DFT results

Compound & Symmetry & Method & Remark & Computed energy band gap [eV] & lab value \\
\hline
Ga2CrVO6 & R3, No. 146 & DFT-PBE & - & 0.00 & - \\
Li2BeCl4 & Fd-3m, No. 227 & DFT-HSE06 & - & 7.08 & - \\
Ra2Ba3Br10 & Amm2, No. 38 & DFT-HSE06 & - & 4.85 & - \\
Li2AlRhS4 & P-3m1, No. 164 & DFT-HSE06 & - & 2.39 & - \\
4H-zinc(II) sulfide & - & DFT-HSE06 & - & 3.41 & band gap 3.85 eV (4H) \\
ScRe2O6 & P21/c, No. 14 & DFT-r2SCAN & - & 0.00 & - \\
ZnGaAsTe & Pmn21, No. 31 & DFT-HSE06 & - & 1.53 & - \\
Cs4ZnSbCl3 & P4/nmm, No. 129 & r2SCAN+rVV10 & - & 0.00 & - \\
double perovskite bismuth nickel manganese oxide & P21/c, No. 14 & DFT-r2SCAN & - & 1.24 & - \\
NaLiV2O6 & C2, No. 5 & DFT-HSE06 & - & 4.73 & - \\
ThMnAsN & P4/nmm, No. 129 & DFT-r2SCAN & - & 0.87 & - \\
CsRbAu2I6 & Cm, No. 8 & HSEsol & - & 1.26 & - \\
MnPt (platinum manganese) & I41/amd, No. 141 & DFT-PBE & - & 0.00 & MnPt (P4/mmm): band gap 0 eV (metallic, no gap) \\
Sr3AsF3 & Pm-3m & GW (G0W0@r2SCAN) & - & 3.62 & - \\
MnCrWO6 & P42nm, No. 102 & r2SCAN+U & - & 0.92 & - \\
LiIn2AlCl6 & Imm2, No. 44 & DFT-HSE06 & - & 3.48 & - \\
Bi2Sn3I6 & R-3m & DFT-HSE06 & - & 0.60 & - \\
U3SnN & Pm-3m, No. 221 & DFT-r2SCAN & - & 0.00 & - \\
AuGa & Pm-3m, No. 221 & DFT-r2SCAN & - & 0.00 & AuGa (B31): band gap 0 eV (a metal, no gap) \\
Ce2Mn9Fe8 & R-3m, No. 166 & DFT-r2SCAN & - & 0.00 & - \\
FeBe5 & F-43m, No. 216 & DFT-PBE & - & 0.00 & - \\
BaSrAu4O4 & I-4m2, No. 119 & an optimally tuned hybrid with spin-orbit coupling & - & 2.25 & - \\
Cs2CdO2 & Pbcn, No. 60 & r2SCAN+rVV10 & - & 2.26 & - \\
cubic BaF2 & Fm-3m & DFT-HSE06 & - & 8.76 & band gap 10.5 eV \\
HoTaOsIr & F-43m, No. 216 & DFT-PBE & 4f levels left out & 0.00 & - \\
LaLu4N5 & R-3m, No. 166 & DFT-r2SCAN & - & 0.15 & - \\
LiAl(SO4)2 (lithium aluminum sulfate) & P-4, No. 81 & DFT-HSE06 & - & 7.73 & - \\
Zn2SeS & P-4m2 & DFT-r2SCAN & - & 2.17 & - \\
Rb2TlPdCl5 & P4/nmm, No. 129 & DFT-r2SCAN & - & 0.94 & - \\
CsRuCl3 & Pm-3m, No. 221 & r2SCAN+rVV10 & - & 0.00 & - \\
ScFe2Co2B4 & P42mc, No. 105 & DFT-PBE & - & 0.00 & - \\
Fr3Ra2SbBr4 & P4/mmm, No. 123 & r2SCAN+rVV10 & - & 0.46 & - \\